Computed values

Q: What does MACE-MPA-0 (machine-learned potential) give for CaRhBi₂ (space group P4/nmm) (remark: without LO-TO splitting)?
A: The highest phonon wavenumber at q = 0 (without LO–TO splitting) is 142 cm⁻¹.

Q: What does PBEsol give for LuH₂O₂Cl(010) (space group P2₁/m) (3.5 Å slab)?
A: The surface energy is 0.4 J m-2.

Q: What does r²SCAN give for CaHgBr₂(11-20) (space group R-3m) (4.1 Å slab)?
A: The surface energy is 0.2 J m-2.

Q: What does LDA give for a copper substitutional on zinc in Ti₃ZnN (space group Cmcm) (25% Cu doping)?
A: The near-Fermi-level density of states (DOS, window half-width ≈ 0.4 eV) is 0.755 states/eV per atom.

Task: estimate the HSE06 result for Hf₃Zr₃GaSb₂(10-10) (space group P-62m) (6.5 Å slab).
Answer: near-Fermi-level density of states (DOS, window half-width ≈ 0.2 eV) 0.655 states/eV per atom

Task: estimate the r²SCAN result for Ba₃PdPt₂Mn₃Ga₃ (space group Cm).
Answer: mean nearest-neighbour (NN) distance of palladium for a coordination number of 6 2.638 Å and mean nearest-neighbour (NN) distance of platinum for a coordination number of 6 2.634 Å

Q: What does SevenNet-l3i5 (machine-learned potential) give for Co3CuNi4 (space group P2/m)?
A: The enthalpy of formation is 0.0 eV per atom.

Task: estimate the rMS-RPBEl result for neutral boron at an interstitial site in Y₈Ge₃TeSe₄ (space group R-3m) (periodic cell with 32 atoms).
Answer: near-Fermi-level density of states (DOS, window half-width ≈ 0.4 eV) 0.280 states/eV per atom

Q: What does HSE06 give for N substituting for S in a sheet of NiSeS (25% N) (remark: doubtful: this method may have relaxed the cell to another structure than the given one)?
A: The E_vac − E_F is 5.4 eV.

Task: estimate the LDA result for V₃CoNi₂Si₃(11-20) (space group P3m1) (5.6 Å slab).
Answer: E_vac − E_F 4.7 eV

Q: What does r2SCAN+rVV10+SOC give for a lead substitutional on silver in Ag₂GeS₃ (space group Cm) (1 out of 12) (remark: doubtful: it includes the strain energy of another functional's geometry)?
A: The substitution energy E_sub is 0.6 eV.

Q: What does r2SCAN+SOC give for a rhenium substitutional on copper in Cu₃Sn (space group P6₃/mmc) (1 out of 18)?
A: The substitution energy E_sub is 1.8 eV.

Task: estimate the r²SCAN result for a palladium substitutional on ruthenium in CaRuRhC₂ (space group I-4m2) (1 out of 5).
Answer: length of lattice vector a 3.701 Å, lattice constant c 10.25 Å, ⟨d_NN⟩ (dopant site, 4-fold coordination) 2.248 Å and relative change in mean atomic volume -0.019 %

Task: estimate the PBEsol result for PtGaAl₄(110) (space group I4₁/amd) (8.4 Å slab) (remark: doubtful).
Answer: near-Fermi-level density of states (DOS, window half-width ≈ 0.2 eV) 0.397 states/eV per atom

Q: What does r²SCAN give for YTaGe (space group P4/nmm)?
A: The near-Fermi-level density of states (DOS, window half-width ≈ 0.2 eV) is 0.930 states/eV per atom.

Task: estimate the r²SCAN result for BaCu₂GeS₄ (space group P3₁21).
Answer: length of lattice vector a 6.226 Å and lattice constant c 15.46 Å
In experiments on BaCu2GeS4 (P3121), a = 6.209 Å (single crystal, 296 K, single-crystal X-ray diffraction).

Task: estimate the PET-MAD-S 1.6 (machine-learned potential) result for HfTi2Ir2PdZnIn2 (space group Amm2).
Answer: enthalpy of formation -0.6 eV per atom

Q: What does r²SCAN give for Ta₅W(110) (space group P4/mmm) (9.2 Å slab)?
A: The surface energy is 2.7 J m-2.

Task: estimate the r2SCAN+rVV10 result for an antimony substitutional on arsenic (site 1 of 2) in Sc₈GeAs₅ (space group I-4) (1 out of 10).
Answer: near-Fermi-level density of states (DOS, window half-width ≈ 0.4 eV) 0.839 states/eV per atom

Task: estimate the PBEsol result for CsScCdBr₆(11-20) (space group P312) (7.0 Å slab).
Answer: mean nearest-neighbour (NN) spacing 2.645 Å, slab thickness between the outermost nuclei 6.800 Å and shortest nearest-neighbor distance 2.452 Å

Task: estimate the r²SCAN result for a vanadium substitutional on tantalum in TiTaSn₄ (space group I4/mcm) (1 out of 4).
Answer: substitution energy E_sub 0.0 eV

Q: What does r²SCAN give for an iron substitutional on nickel in CoNi₂CuAl₄ (space group R-3m) (1 out of 8)?
A: The substitution energy E_sub is 1.0 eV.

Task: estimate the LDA result for a neutral cesium-on-rubidium antisite in ordered Cs₀.₅Rb₀.₅H (space group Cmmm) (+1.2% biaxial (110) strain, 32-atom supercell, elemental reference states).
Answer: defect formation enthalpy ΔH_f -0.2 eV

Q: What does HISS give for Y2ScGe2 (space group P4/mbm)?
A: The near-Fermi-level density of states (DOS, window half-width ≈ 0.2 eV) is 0.550 states/eV per atom.